Bi₆Te₅Se (space group P3m1, #156) / GFN1-xTB (tight binding) / volume 30.1 Å³/atom
CrMoN₂ (space group Pmm2, #25) / PBE / density of states within about 0.2 eV of the Fermi level 0.654 states/eV per atom / mean Fermi velocity 3.380 10⁵ m/s
CoNiAl₂ (space group Pmm2, #25), +0.5% uniaxial strain along [001] / PET-MAD-S 1.6 (machine-learned potential) / volume 12.0 Å³/atom
InY₂AlN₄ (space group P3m1, #156) / PBEsol / volume 15.4 Å³/atom
fluorite-type SiO₂ / PBE+D3(BJ) (remark: doubtful: it includes the strain energy of another functional's geometry) / energy relative to the P1 structure 831.7 meV/atom
Mg₃SeTe₂ (space group Imm2, #44), -1.5% uniaxial strain along [100] / PBEsol / volume 30.6 Å³/atom
Hf₂N (space group P4₂/mnm, #136), on the lattice of Ti2N / LDA (remark: doubtful: the average over energy may be far from the value at the Fermi level itself, and can even change the other way) / density of states within about 0.2 eV of the Fermi level 0.450 states/eV per atom
MnFeCoSn (space group F-43m) / LDA / calculated band gap 0.00 eV
Co₃Ag₃Sn₂ (space group R3m, #160), spins ferromagnetic / LDA / magnetic moment 0.47 μB/atom
VCoSi (space group F4̄3m, #216), +3% biaxial strain in the (001) plane, other dimensions held / r2SCAN / mean distance to the nearest neighbour 2.377 Å / shortest distance from Si to its first shell of neighbours 2.377 Å / longest distance from Si to its first shell of neighbours 2.377 Å
MgCr2O4 (space group Fd-3m), -0.8% uniaxial strain along [111] / PBEsol (remark: not the ground state) / volume 10.3 Å³/atom [lab value: unstrained MgCr2O4 (Fd-3m): volume = 10.33 Å³/atom (diffraction)]
HfZrTi₂Se₈ (space group Pm, #6) / MACE-MPA-0 (machine-learned potential) / shear modulus (Hill average) 25.54 GPa / Young's modulus (Hill average) 66.72 GPa
TiSiO₄ (space group P3̄m1, #164), on the lattice of GeSiO4 / PBEsol / hole mass (harmonic mean over directions) 1.123 m_e
Cu2Ga2S3Se (space group C2) / PET-MAD-S 1.6+D3(BJ) (machine-learned potential) / shear modulus (Hill average) 31.87 GPa / Young's modulus (Hill average) 84.13 GPa / Poisson's ratio (Hill average) 0.320 / longitudinal speed of sound in a polycrystal 5.002 km/s / transverse speed of sound in a polycrystal 2.574 km/s / elastic Debye temperature 321.2 K
Ga₂TeSe (space group P6̄m2, #187) / PBE+D3(BJ) / lattice constant a 3.933 Å / lattice constant c 16.26 Å / density 5.274 g/cm³ / mean distance to the nearest neighbour 2.512 Å / shortest distance from Te to its first shell of neighbours 2.640 Å / longest distance from Te to its first shell of neighbours 2.640 Å
BiFeO₃ (space group R3m, #160) / r²SCAN+rVV10 / volume 12.7 Å³/atom [lab value: BiFeO3 (R3c): volume = 12.40 Å³/atom (10 K, diffraction)]